| compound | space group | system | functional | remark | incompressibility [GPa] | experiment |
|---|---|---|---|---|---|---|
| Na3BiO4 (sodium bismuth oxide) | I-42m | - | r2SCAN | - | 46 | - |
| PaN (protactinium nitride) | P63mc | - | r2SCAN | - | 136 | - |
| As1 In2 N1 | P-4m2 | at the lattice parameters of In2NP | r2SCAN | - | 108 | - |
| rhombohedral AlF3 | - | at the lattice parameters of GaF3 | PET-OMat-S+D3(BJ) (machine-learned potential) | - | 26 | unstrained AlF3 (R-3c): bulk modulus = 53.06 GPa (powder, 295 K, diamond-anvil X-ray diffraction) |
| InGaAl2O6 (indium gallium aluminum oxide) | Cm | - | MACE-MPA-0 (machine-learned potential) | - | 141 | - |
| Y6ScAlN8 (yttrium scandium aluminum nitride) | C2/m | - | PET-OMat-S (machine-learned potential) | - | 162 | - |
| Ga2TaNbO8 (gallium tantalum niobium oxide) | I-4m2 | - | MACE-MPA-0 (machine-learned potential) | - | 217 | - |
| InCuGa2O4 (indium copper gallium oxide) | P-6m2 | - | SevenNet-l3i5+D3(BJ) (machine-learned potential) | - | 122 | - |
| ordered In0.5Ga0.5Sb | P3m1 | - | LDA | - | 50 | - |
| ordered HgSe0.25Te0.75 | R3m | - | MACE-MPA-0+D3(BJ) (machine-learned potential) | - | 39 | - |
| half-Heusler ScPtSb | - | - | r2SCAN | - | 124 | - |
| InGaS3 | R3c | - | PBEsol | - | 83 | - |
| SbTaO4 | Cmmm | - | CHGNet 0.3.0 (machine-learned potential) | - | 160 | - |
| InGaAlSb3 (indium gallium aluminum antimonide) | Pmm2 | - | PET-OMat-S (machine-learned potential) | - | 42 | - |
| NaYIr5Cu5 | Cmm2 | - | PET-MAD-S 1.6 (machine-learned potential) | - | 156 | - |
| GaAl5Sb3As3 | P3m1 | - | PET-OMat-S (machine-learned potential) | - | 55 | - |
| TiMo3N4 | P2/m | - | PET-MAD-S 1.6 (machine-learned potential) | - | 267 | - |
| Cu | Fm-3m | - | LDA | - | 189 | bulk modulus = 140 GPa (fcc) |
| Li2LaPb intermetallic | Fm-3m | - | PBE | - | 40 | - |
| PdAgSn8 intermetallic | C222 | - | MACE-MPA-0 (machine-learned potential) | - | 49 | - |
| rock-salt CdS | Fm-3m | - | PBEsol | - | 84 | CdS (P63mc): bulk modulus = 61.5 GPa |
| Li2TaNbO6 (lithium tantalum niobium oxide) | R-3 | - | MACE-MPA-0 (machine-learned potential) | - | 141 | - |
| RhCoAl2 | C2/m | - | PET-OMat-S (machine-learned potential) | not the ground state | 152 | - |
| NaTlIn2C2 | P-6m2 | - | PET-MAD-S 1.6 (machine-learned potential) | - | 46 | - |